| formula | symmetry | case | method | remark | result | experimental value |
|---|---|---|---|---|---|---|
| Lu2Ti2N3 | R-3m | - | DFT (r2SCAN) | - | atomic volume 12.9 Å³ per atom | - |
| beryllium carbonate | I41/acd, #142 | - | hybrid DFT (HSE06) | - | theoretical electronic band gap 7.96 eV | - |
| Ca2La3Si3 | P63/mcm, #193 | - | DFT (PBEsol) | - | density ρ 4.36 g/cm^3; formation energy with respect to competing phases 76 meV atom⁻¹; electronic density of states at the Fermi level N(EF) 0.44 per eV per atom | - |
| tungsten trioxide | R3c, #161 | ion: Cu, by: interstitial, directions: 1 | r²SCAN (on a learned potential's structures, which DFT didn't relax again where its forces were small, with any size correction from that potential's own relaxations) | - | diffusion barrier of interstitial copper along the most favourable path 0.82 eV | - |
| (10-11) SrRu2O6 surface | P-31m, #162 | on: cation | DFT (r2SCAN) | - | E_ads(H2O) on a metal or metalloid ion -0.97 eV; E_ads(NH3) on a metal or metalloid ion -0.90 eV; H2O adsorption energy minus NH3 adsorption energy on a metal/metalloid cation -0.07 eV | - |
| Nb7MoCo8Sn8 | F-43m, #216 | - | DFT (r2SCAN) | - | theoretical electronic band gap 0.00 eV | - |
| Ba2CuH5 | Ama2, #40 | - | r²SCAN+rVV10 | - | theoretical electronic band gap 1.70 eV | - |
| BiTi6S13Br | R3, #146 | - | HSE06+D3 | - | magnetic moment per atom 0.00 μ_B/atom | - |
| Cd2SnSiAs4 | I-4, #82 | - | the study of doping limits (r²SCAN+rVV10, against HSE06's band edges) | - | n-type doping limit below the CBM -0.30 eV; p-type pinning level E_pin − E_VBM 0.02 eV | - |
| Hf4Ni2O | Fd-3m, #227 | - | DFT (r2SCAN) | - | B0 166 GPa | - |
| Y6ZrTe7 | R-3, #148 | - | r²SCAN+rVV10 | - | atomic volume 28.4 Å³ per atom | - |
| TaW2Si | P4/nmm | - | DFT (r2SCAN) | - | rigidity modulus 131 GPa; Young's modulus 335 GPa | - |
| (211) CsBa7Sc4Nb4O24 surface | P-43m, #215 | - | DFT (r2SCAN) | - | surface energy γ 1.27 J/m2 | - |
| Ba4Bi3 | I-43d, #220 | - | r²SCAN+rVV10 | - | atomic volume 42.5 Å³ per atom | volume = 41.94 Å³/atom (diffraction) |
| (230) BeGaAlGeN4 surface | Pc, #7 | - | DFT (r2SCAN) | - | surface energy γ 2.10 J/m2 | - |
| Pt2PbSb | Pmmn, #59 | - | DFT (r2SCAN) | - | density ρ 13.82 g/cm^3; formation energy with respect to competing phases 0 meV atom⁻¹; cohesive energy 4.57 eV/atom; electronic density of states at the Fermi level N(EF) 0.47 per eV per atom | - |
| rubidium lead trichloride | Pnma, #62 | - | DFT (PBEsol) | - | atomic volume 32.6 Å³ per atom | - |
| BaSrLa6Sc4Mg4Ge8H6 | P4mm, #99 | - | DFT (r2SCAN) | - | density ρ 5.04 g/cm^3; formation energy with respect to competing phases 39 meV atom⁻¹; cohesive energy 3.95 eV/atom; electronic density of states at the Fermi level N(EF) 0.16 per eV per atom | - |
| (102) ZnIn2SiP4 surface | I-42m, #121 | - | r²SCAN+rVV10 | - | surface energy γ 0.94 J/m2 | - |
| ScCuSn | P63mc, #186 | - | DFT (r2SCAN) | - | formation energy -0.59 eV/atom | - |
| Na4PtOS2 | Pbam, #55 | - | DFT (r2SCAN) | - | B0 43 GPa | - |
| (100) magnesium metagermanate surface | C2/m, #12 | - | DFT (PBEsol) | - | surface energy γ 0.35 J/m2 | - |
| K4Ba4Bi4HfSn3O24 | Fmmm, #69 | - | DFT (r2SCAN) | - | magnetic moment per atom 0.00 μ_B/atom | - |
| In2Al2C | P-3m1, #164 | - | DFT (r2SCAN) | - | density ρ 5.54 g/cm^3; cohesive energy 3.87 eV/atom; electronic density of states at the Fermi level N(EF) 0.292 per eV per atom | - |
| Er6RuPd2 | P-62m | (0001) surface | DFT (r2SCAN) | - | surface energy γ 1.04 J/m2 | - |
| (511) Ni4AgBi5 surface | Cmcm, #63 | without spin polarization | r²SCAN+rVV10 | - | surface energy γ 0.74 J/m2 | - |
| ZnTi4Se8I | R3m | - | r²SCAN+rVV10 | - | rigidity modulus 9 GPa; Young's modulus 24 GPa | - |
| Sr4PtBO3N | P4/nmm | (112) surface | DFT-LDA | - | electron work function 2.41 eV | - |
| (10-12) CaWN2 surface | P-6m2, #187 | - | DFT (r2SCAN) | - | surface energy γ 2.06 J/m2 | - |
| (103) NbMnCo surface | Imma, #74 | - | DFT (r2SCAN) | - | electron work function 4.37 eV | - |
| ScAlTeS2 | P-3m1, #164 | - | HSE06+D3 | - | theoretical electronic band gap 2.61 eV | - |
| LuTiO3 | R-3, #148 | - | DFT (r2SCAN) | the magnetic order is undecided | magnetic moment per atom 0.20 μ_B/atom | - |